Computed values

1. LTT La2NiO4: r²SCAN+U net magnetization 0.0 μB per atom
2. CrMo2S4 (space group C2/c, monoclinic): DFT (r2SCAN) net magnetization 0.0 μB per atom
3. Ca3Cu2O5 (space group Immm): DFT (r2SCAN) net magnetization 0.0 μB per atom
4. ZnFeIrO6 (space group P-31c, trigonal): r²SCAN+U net magnetization 0.0 μB per atom
5. MgV4O9 (space group P4/n, tetragonal): r²SCAN+U net magnetization 0.0 μB per atom
6. 4H-BaRuO3: DFT (r2SCAN) net magnetization 0.0 μB per atom; vs measured: BaRuO3 (3C cubic perovskite, Pm-3m): saturation moment per atom = 0.16 μB
7. NiInGaF6 (space group P312, trigonal): r²SCAN+U net magnetization 0.2 μB per atom
8. O3-NaCrO2 (space group R-3m, rhombohedral): r²SCAN+U net magnetization 0.0 μB per atom
9. Mg2VF6 (space group P42/mnm): r²SCAN+U net magnetization 0.3 μB per atom
10. Na5NiO2S (space group P4/mmm): DFT (r2SCAN) net magnetization 0.0 μB per atom
11. Sr4Mn3O8Cl2 (space group I4/mmm, tetragonal): r²SCAN+U+rVV10 net magnetization 0.0 μB per atom
12. BaMn3(P2O7)2 (space group P21/c, monoclinic): r²SCAN+U net magnetization 0.2 μB per atom
13. Ca5CuO6 (space group C2/m): DFT (r2SCAN) net magnetization 0.0 μB per atom
14. Rb2KHgF6 (space group P-1): DFT (r2SCAN) net magnetization 0.1 μB per atom
15. Cr3Pt (space group Pm-3n): DFT (r2SCAN) net magnetization 0.0 μB per atom
16. CuNiP2O7 (space group C2, monoclinic): r²SCAN+U net magnetization 0.0 μB per atom
17. BiMg2O4 (space group Fd-3m, cubic): DFT (r2SCAN) net magnetization 0.0 μB per atom
18. NiP2O6 (space group C2/c, monoclinic): r²SCAN+U net magnetization 0.0 μB per atom
19. Bi2CoO3(SO4) (space group Pbcm, orthorhombic): r²SCAN+U+rVV10 net magnetization 0.0 μB per atom
20. Sr2MnTaO6 (space group P21/c, monoclinic): r²SCAN+U net magnetization 0.0 μB per atom
21. Cr2ReO6 (space group P42/mnm, tetragonal): r²SCAN+U net magnetization 0.8 μB per atom
22. Sr3IrO6 (space group R-3, rhombohedral): DFT (r2SCAN) net magnetization 0.0 μB per atom
23. Sr2Fe3O3S2 (space group Pbam): DFT (r2SCAN) net magnetization 0.0 μB per atom
24. LiNbO3-type MnTiO3: r²SCAN+U net magnetization 0.0 μB per atom